Calculated properties

compound; symmetry; case; lab value; theory; remark; result
CoGeO3; C2/c; neutral O vacancy (site 2 of 3), 40-atom cell; -; r2SCAN meta-GGA; -; "theoretical widest gap near the Fermi level 0.973 eV; theoretical gap between filled and empty levels 0.973 eV"
ε-InSe; -; cadmium replacing selenium (site 1 of 2), substituted fraction x = 1/16; undoped InSe (P-6m2): band gap = 1.31 eV (4 K, near-band-edge photoluminescence peak); HSE06+D3(BJ); -; "theoretical widest gap near the Fermi level 0.603 eV; theoretical gap between filled and empty levels 0.000 eV"
Cd2OS; Pnma; neutral Cd interstitial, 32-atom cell; -; HSE06 hybrid DFT; -; "theoretical widest gap near the Fermi level 0.624 eV; theoretical gap between filled and empty levels 0.624 eV; net spin moment of the cell 0.000 μB; largest spin moment on one atom 0.000 μB"
Ga₂TeS; No. 8; -; -; HSE06+D3(BJ); -; "theoretical widest gap near the Fermi level 2.004 eV; theoretical gap between filled and empty levels 2.004 eV"
MoBr₃; No. 59; iodine replacing bromine (site 1 of 4), substituted fraction x = 1/24; -; HSE06 hybrid DFT; -; "theoretical widest gap near the Fermi level 2.902 eV; theoretical gap between filled and empty levels 2.902 eV; net spin moment of the cell 0.000 μB; largest spin moment on one atom 2.306 μB"
Al4TeSe2S; P3m1; Bi substituting for S, 1 in 4; -; HSE03; -; "theoretical widest gap near the Fermi level 0.748 eV; theoretical gap between filled and empty levels 0.000 eV; net spin moment of the cell 1 μB; largest spin moment on one atom 0.214 μB"
Bi₂OS₂; No. 67; phosphorus replacing sulfur (4-fold site), substituted fraction x = 1/12; undoped Bi2OS2 (tetragonal layered, CeOBiS2 type, P4/nmm): band gap = 0.99 eV (powder, diffuse reflectance); DD-r²SCANH; doubtful: a missing or small moment may come from starting with too little spin, or none; "theoretical widest gap near the Fermi level 0.913 eV; theoretical gap between filled and empty levels 0.000 eV; net spin moment of the cell 0.000 μB; largest spin moment on one atom 0.000 μB"
GaAl₃As₄; No. 25; cadmium replacing aluminum (site 1 of 2), substituted fraction x = 1/12; undoped Ga0.25Al0.75As (alloy, F-43m): band gap = 2.0 eV (300 K, indirect, Schottky barrier photoresponse); r2SCAN meta-GGA; -; "theoretical widest gap near the Fermi level 1.703 eV; theoretical gap between filled and empty levels 0.000 eV"
LuScTa₂O₈; No. 3; neutral oxygen vacancy (next to 1 Lu, 1 Sc and 1 Ta), 24 atoms/cell; -; r²SCAN0; -; "theoretical widest gap near the Fermi level 3.581 eV; theoretical gap between filled and empty levels 2.926 eV"
In2GaP2Sb; Imm2; Si substituting for Ga, 1 in 5; -; DFT (PBEsol); doubtful: it relaxed to a cell whose proportions differ from the given one's by over 8%; "theoretical widest gap near the Fermi level 0.315 eV; theoretical gap between filled and empty levels 0.000 eV"
MgZn₆Te₇; No. 160; gallium replacing zinc (site 5 of 6), substituted fraction x = 1/18; -; HSE06 hybrid DFT; -; "theoretical widest gap near the Fermi level 1.612 eV; theoretical gap between filled and empty levels 0.000 eV"
Ba₂La₂CoTe₂O₁₂; No. 148; -; ordered moment = 0.63 μB (for Co, 1.6 K, powder neutron diffraction); sX-LDA; -; "theoretical widest gap near the Fermi level 4.076 eV; theoretical gap between filled and empty levels 4.076 eV; largest spin moment on one atom 2.829 μB"
Cd₃ZnSe₄; No. 38; neutral selenium vacancy (next to 2 Cd and 2 Zn), 32 atoms/cell; -; r2SCAN meta-GGA; -; "theoretical widest gap near the Fermi level 1.282 eV; theoretical gap between filled and empty levels 1.282 eV"
AgAlSiTe₄; No. 82; neutral native tellurium interstitial, 35 atoms/cell; -; PBEsol0; -; "theoretical widest gap near the Fermi level 2.096 eV; theoretical gap between filled and empty levels 2.096 eV"
NbOBrI₂; No. 5; neutral iodine vacancy (site 1 of 2), 30 atoms/cell; -; HSE06+D3(BJ); doubtful; theoretical widest gap near the Fermi level 1.036 eV
GaAlAs₂; No. 1; -; -; SCAN; -; "theoretical widest gap near the Fermi level 1.306 eV; theoretical gap between filled and empty levels 1.306 eV"
Mo4SSe3Te4; P1; -; -; DFT-LDA; -; "theoretical widest gap near the Fermi level 0.518 eV; theoretical gap between filled and empty levels 0.518 eV"
HgZn₅Se₆; No. 146; -; -; GW (G0W0@PBEsol); -; "theoretical widest gap near the Fermi level 1.699 eV; theoretical gap between filled and empty levels 1.699 eV"
Ca₅VO₆; No. 12; -; -; r²SCAN+D3(BJ); not the ground state; "theoretical widest gap near the Fermi level 1.327 eV; theoretical gap between filled and empty levels 1.327 eV"
Rb2AsP2; Fmmm; neutral P vacancy, 30-atom cell; -; PBE0; -; "theoretical widest gap near the Fermi level 1.268 eV; theoretical gap between filled and empty levels 1.268 eV; net spin moment of the cell 1 μB; largest spin moment on one atom 0.166 μB"
MgB₄; No. 62; -; -; HSE12s; -; "theoretical widest gap near the Fermi level 0.608 eV; theoretical gap between filled and empty levels 0.608 eV"
Zn₂SiO₄; No. 122; beryllium replacing zinc, substituted fraction x = 1/8; undoped Zn2SiO4 (willemite, R-3): band gap = 5.4 eV; HISS; -; "theoretical widest gap near the Fermi level 5.940 eV; theoretical gap between filled and empty levels 5.940 eV"
Y2Ni2O7; Fd-3m; N substituting for O (next to 2 Ni), 1 in 28; -; HSE06 hybrid DFT; -; "theoretical widest gap near the Fermi level 1.515 eV; theoretical gap between filled and empty levels 1.515 eV; net spin moment of the cell 1 μB; largest spin moment on one atom 0.884 μB"
AuCoS₂; No. 13; neutral antisite gold on the sulfur sublattice, 32 atoms/cell; -; HSE06 hybrid DFT; -; "theoretical widest gap near the Fermi level 0.994 eV; theoretical gap between filled and empty levels 0.000 eV"
MgHgS2; I-42d; neutral Hg vacancy, 40-atom cell; -; HSE06 hybrid DFT; -; "theoretical widest gap near the Fermi level 1.923 eV; theoretical gap between filled and empty levels 0.000 eV; net spin moment of the cell 2 μB; largest spin moment on one atom 0.291 μB"
Ti₂VO₅; No. 15; -; -; HSE06 hybrid DFT; -; "theoretical widest gap near the Fermi level 0.378 eV; theoretical gap between filled and empty levels 0.378 eV; largest spin moment on one atom 2.383 μB"
AgCuFe₂O₄; No. 187; neutral oxygen vacancy (3-fold site), 32 atoms/cell; -; r²SCANh; doubtful; theoretical widest gap near the Fermi level 0.564 eV
MgB₇; No. 74; -; band gap = 1.9 eV (single crystal, UV-vis spectroscopy); LDA+SOC; -; "theoretical widest gap near the Fermi level 1.443 eV; theoretical gap between filled and empty levels 1.443 eV"
α-GeSe; No. 62; manganese replacing germanium, substituted fraction x = 1/16; undoped GeSe (Pnma): band gap = 1.2 eV (optical); DFT-LDA; -; "theoretical widest gap near the Fermi level 0.691 eV; theoretical gap between filled and empty levels 0.691 eV"
YScInN₃; No. 5; cadmium replacing indium (site 1 of 2), substituted fraction x = 1/6; -; r2SCAN meta-GGA; -; "theoretical widest gap near the Fermi level 1.996 eV; theoretical gap between filled and empty levels 0.000 eV"
In₂GaP₃; No. 146; neutral gallium vacancy (site 1 of 2), 24 atoms/cell; -; HLE17; doubtful: the moment doesn't fit the electron count, so bands are partly filled on this k-mesh; "theoretical widest gap near the Fermi level 0.393 eV; theoretical gap between filled and empty levels 0.000 eV"
ScPbIO₆; No. 149; neutral copper interstitial, 27 atoms/cell; -; WC; -; "theoretical widest gap near the Fermi level 0.888 eV; theoretical gap between filled and empty levels 0.000 eV"